Li2NiRuAs2 in Pmc2_1, orthorhombic | r2SCAN | lowest optical phonon frequency: 82 cm⁻¹ | highest Γ-point phonon frequency without LO–TO splitting: 376 cm⁻¹ | root mean square phonon frequency ω_rms: 238 cm⁻¹
shandite-type Pd3Pb2Se2 | PBEsol | ρ_calc: 10.12 g cm⁻³ | N(E_F): 0.48 per eV per atom [measured: Pd3Pb2Se2 (phase not stated): density = 10.1 g/cm³ (calculated from X-ray cell)]
NdAuSb in P6_3/mmc, hexagonal | r2SCAN (remark: 4f moments left out) | magnetic moment per atom: 0.00 Bohr magnetons per atom
Li3Al2Nb3O12 in R-3, rhombohedral | at 0 K, the Pockels tensor | maximum r_ij^S: 0.00 pm/V | largest clamped electro-optic figure of merit n³r/ε with ε along the field: 0.00 pm/V | maximum clamped electro-optic figure of merit n³r: 0.0 pm/V
SrTeO3 in R3c, rhombohedral | r2SCAN | static dielectric constant ε_0: 9.9
MgP4 in P2_1/c, monoclinic, temperature: 300 | Boltzmann equation in PET-MAD, on a structure that the potential relaxed and DFT didn't | coherence fraction κ_C/κ_L at 300 K (MLIP, BTE): 2 % | τ_4ph⁻¹/τ_tot⁻¹ for heat-carrying phonons at T = 300 K (machine-learned potential, Boltzmann equation): 6 % | Λ at κ_cum/κ_L = 0.5 (MLP-based phonon BTE, 300 K): 40.0 nm
Cs2Mo3O9(SeO3) in P6_3, hexagonal | r²SCAN, for one domain at 0 K | magnitude of the longitudinal piezoelectric coefficient d_33 along c: 14.2 pC/N
B2 CuBe, wavelength: 800, thickness: 10 | PBE | minimum principal-axis plasma energy ħω_p,min: 9.38 eV | spectral width of the transparent region above the lowest plasmon frequency: 0.00 eV | optical reflectance for 800 nm light: 97 % | Q_LSP (−ε′/ε″) at 800 nm: 10.77 | lightness in CIE L*a*b* colour space: 97 | colour coordinate a*: -8
PtHfO4 in Cmmm, orthorhombic, temperature: 300, grain: 20 | Boltzmann equation in PET-MAD, on a structure that the potential relaxed and DFT didn't | coherence fraction κ_C/κ_L at 300 K (MLIP, BTE): 0.0 % | τ_4ph⁻¹/τ_tot⁻¹ for heat-carrying phonons at T = 300 K (machine-learned potential, Boltzmann equation): 5 % | Λ at κ_cum/κ_L = 0.5 (MLP-based phonon BTE, 300 K): 108.0 nm | average lattice thermal conductivity at 300 K for a grain size of 20 nm (BTE, machine-learning potential): 10.09 W/(m·K)
NaSrSb in Pnma, orthorhombic | r²SCAN, of the electrons alone, at long wavelengths | Δn: 0.036 | real part of the refractive index: 2.806
HgCd in P4/mmm, tetragonal | r2SCAN | magnetic moment per atom: 0.00 Bohr magnetons per atom
Sr2H3I in P-3m1 | r2SCAN | calculated band-gap energy: 2.65 eV
Hg7Te6I2 in Imm2, orthorhombic | r2SCAN | mean atomic volume: 36.9 Å³ per atom
CaO2 in Pnma, orthorhombic | HSE06 | calculated band-gap energy: 4.81 eV
MgMn2F6 in R3 | PBE+U | magnetic moment per atom: 0.00 Bohr magnetons per atom
TlNb3S6 in P-62m, hexagonal | r2SCAN | ΔE_f: -1.20 eV/atom
AlTaO4 in C2/m, monoclinic | r²SCAN+rVV10 | mean atomic volume: 11.7 Å³ per atom [measured: volume = 11.73 Å³/atom (diffraction)]
alpha-As2Te3 in C2/m, monoclinic | r2SCAN | mean atomic volume: 30.8 Å³ per atom [measured: volume = 28.47 Å³/atom (diffraction)]
ZrTiO4 in Cmm2, orthorhombic | r2SCAN | largest squared coupling factor of the longitudinal thickness mode: 10.6 % | maximum longitudinal piezoelectric coefficient d_33: 14.7 pC/N | largest e_33 over all crystal orientations: 3.16 C m⁻² | largest thin-film transverse piezoelectric coefficient e31,f: 2.32 C m⁻² | g_33,max: 41.5 mV m/N | highest thin-film figure of merit for energy harvesting (e31,f²/ε): 19.5 GPa
AcIrB in Cmce, orthorhombic | PBE | calculated band-gap energy: 0.00 eV
Mg6IrAl2 in P-62m, hexagonal | r2SCAN | hyperbolic window width ΔE: 0.00 eV | CIE 1976 a,b chroma: 3 | lightness in CIE L*a*b* colour space: 86 | colour coordinate a*: 3 | b* component in CIE L*a*b* color space: 0.00 | minimum principal-axis plasma energy ħω_p,min: 4.78 eV
K2PtCl6-type Rb2ZrCl6 | r²SCAN+rVV10 | ΔE_f: -2.35 eV/atom
ScBeAlSi2 in P3m1 | r2SCAN | ΔE_f: -0.26 eV/atom
Rb2CaSnF6 in Fm-3m, cubic | r²SCAN+rVV10 | magnetic moment per atom: 0.00 Bohr magnetons per atom